First-principles data

## Sn$_{2}$HfZrO$_{6}$ in Fm$\bar{3}$m, #225
DFT (r2SCAN) results
calculated lowest direct band-gap energy E$_{dir}$: 2.114 eV

## CoNiGe$_{2}$Si$_{2}$ in R$\bar{3}$m, #166
DFT-PBE results
remark: doubtful: it includes the strain energy of another functional's geometry
formation enthalpy: -0.27 eV/atom

## chalcopyrite CuGaTe2 in I-42d
DFT-PBE results
ρ: 5.693 g/cm^3
mean NN distance: 2.619 angstrom
unit cell dimension a: 6.102 angstrom
lattice constant c: 12.18 angstrom
⟨d$_{NN}$⟩ (Ga site, 4-fold coordination): 2.683 angstrom
lab value: density = 5.99 g/cm³ (chalcopyrite), a = 5.99, c = 11.91 Å (experimental value quoted from Hahn et al.)

## copper indium ditelluride in I$\bar{4}$2d, #122
DFT-PBEsol results
elastic stiffness constant C$_{44}$: 28.21 GPa
Poisson's ratio ν$_{H}$ in the Hill approximation: 0.320
speed of sound (longitudinal, polycrystalline): 3.581 km s⁻¹
transverse sound velocity v$_{t}$ of the polycrystalline aggregate: 1.844 km s⁻¹
Debye characteristic temperature from elastic data: 198.8 K
lab value: Poisson's ratio = 0.313, longitudinal speed of sound = 3.52 km/s (at room temperature, by ultrasonic pulse-echo, on a polycrystal), transverse speed of sound = 1.853 km/s (polycrystal, 295 K, ultrasonic pulse-echo), Debye temperature = 195 K (calorimetric, specific heat)

## TiNbC$_{2}$ in P4/mmm, #123
PBE+SOC results
density of electronic states g(E) within roughly 0.2 eV on either side of the Fermi level: 0.322 states/eV per atom
Fermi-surface average of v$_{F}$: 6.405 10⁵ m/s

## InNa$_{2}$AgO$_{2}$ in I4mm, #107
PBE+D3 results
V/N: 17.4 Å3/atom

## Ti$_{2}$TaW$_{3}$ in P3m1, #156
rVV10 results
calculated band gap E$_{g}$: 0.00 eV

## WMoO6 in P4mm
rSCAN results
remark: doubtful
directional harmonic mean hole mass ⟨1/m$_{h}$*⟩⁻¹: 1.601 m₀

## α-elemental bismuth
LAK results
remark: doubtful: it relaxed to a cell whose proportions differ from the given one's by over 8%
V/N: 42.2 Å3/atom
lab value: volume = 35.07 Å³/atom (78 K, diffraction)

## KYIn$_{2}$Sb$_{2}$ in Pmm2, #25, at a pressure of 3 GPa
DFT-PBE results
density of electronic states g(E) within roughly 0.2 eV on either side of the Fermi level: 0.297 states/eV per atom

## rubidium tetrachloroplatinate(II) in P4/mmm, #123, uniaxially strained by +3% along [110]
DFT-PBEsol results
calculated band gap E$_{g}$: 1.94 eV

## Pb$_{2}$TiSnO$_{6}$ in Pmm2, #25, biaxially strained by +0.5% in the (010) plane
vdW-DF-cx results
electron effective mass m*: 0.59 m₀

## lithium hexafluoromanganate(IV) in P$\bar{3}$m1, #164
rSCAN results
net spin moment: 0.33 μB per atom

## Ba2SrTi3O9 in Cmmm, +1% biaxial strain in the (001) plane
rigid-ion Morse (force field) results
V/N: 12.7 Å3/atom

## Rb$_{2}$TeBrF$_{6}$ in Fm$\bar{3}$m, #225
DFT (r2SCAN) results
ρ: 3.423 g/cm^3
mean NN distance: 2.397 angstrom
unit cell dimension a: 9.849 angstrom
⟨d$_{NN}$⟩ (Rb site, 12-fold coordination): 3.512 angstrom

## MoWNi in P3m1, #156
DFT-PBEsol results
ρ: 13.29 g/cm^3
mean NN distance: 2.634 angstrom
unit cell dimension a: 2.695 angstrom
lattice constant c: 6.720 angstrom
⟨d$_{NN}$⟩ (W site, 12-fold coordination): 2.736 angstrom

## Sr3FeWO7 in I4mm
TPSS results
maximum spin magnetic moment on a single atom: 3.514 μB

## InGaPSb in R3m, #160
PET-OMat-S (machine-learned potential) results
formation enthalpy: -0.20 eV/atom

## 4H-carborundum, biaxially strained by -0.8% in the (0001) plane
DFT-PBE results
directional harmonic mean hole mass ⟨1/m$_{h}$*⟩⁻¹: 0.711 m₀
E$_{strain}$: 2.892 meV per atom
mean biaxial stress (tension positive): -4.802 GPa
lab value: unstrained SiC (4H, P63mc): hole mass = 1 m_e (density-of-states)

## Hf$_{2}$TiSnS$_{8}$, two-dimensional crystal, +1% in-plane uniaxial strain perpendicular to the shortest lattice vector
DFT-PBE results
conduction band minimum below the vacuum level: 5.67 eV

## CdZnW$_{2}$O$_{8}$ in P2, #3
PBE0@PBE results
calculated band gap E$_{g}$: 5.40 eV

## WCS in C2/m, #12
DFT-PBE results
density of electronic states g(E) within roughly 0.2 eV on either side of the Fermi level: 0.421 states/eV per atom

## aluminium arsenate in P3$_{1}$21, #152, constrained to the AlPO$_{4}$ lattice
HSE06@PBE results
calculated lowest direct band-gap energy E$_{dir}$: 6.359 eV

## tetragonal strontium magnesium tungstate
DFT-PBE results
unit cell dimension a: 5.627 angstrom
lattice constant c: 8.052 angstrom
ρ: 6.245 g/cm^3
mean NN distance: 2.092 angstrom
lab value: a = 5.588, c = 7.945 Å (295 K, powder diffraction)

## titanium(II) telluride in Fm$\bar{3}$m, #225
DFT-PBE results
remark: not the ground state
ρ: 6.310 g/cm^3
mean NN distance: 2.847 angstrom
unit cell dimension a: 5.695 angstrom
min. NN distance for Ti: 2.847 angstrom

## Pt$_{8}$GeSi$_{7}$ in Pm, #6
DFT (r2SCAN) results
density of electronic states g(E) within roughly 0.4 eV on either side of the Fermi level: 0.236 states/eV per atom

## Li$_{2}$GaAlO$_{4}$ in C2/m, #12
DFT-PBEsol results
remark: doubtful
directional harmonic mean hole mass ⟨1/m$_{h}$*⟩⁻¹: 1.146 m₀

## LaLuO3 in R-3c, at 4 GPa
PBE0@PBE results
calculated band gap E$_{g}$: 7.12 eV
lab value: LaLuO3 (Pnma): optical gap = 5.6 eV (at an unstated temperature, on a single crystal)

## InAlPSb in R3m, #160, biaxially strained by -2% in the (0001) plane
DFT (LDA) results
E$_{strain}$: 9.245 meV per atom
mean biaxial stress (tension positive): -2.866 GPa

## ScTaSbP in P$\bar{6}$m2, #187, uniaxially strained by +2.4% along [1$\bar{1}$00]
DFT-PBEsol results
calculated band gap E$_{g}$: 0.00 eV

## Ta$_{3}$WS$_{8}$ in Imm2, #44, biaxially strained by -1.2% in the (010) plane
PBE+D3(BJ) results
longest S bond length in the first coordination shell: 2.456 angstrom
lattice strain Δd/d$_{0}$ of the (010) planes: 0.330 %

## In2BiF in P4/nmm
PBE+D3(BJ) results
unit cell dimension a: 4.074 angstrom
lattice constant c: 12.28 angstrom
ρ: 7.454 g/cm^3
mean NN distance: 2.803 angstrom
minimum first-shell distance around F: 2.473 angstrom
longest F bond length in the first coordination shell: 2.473 angstrom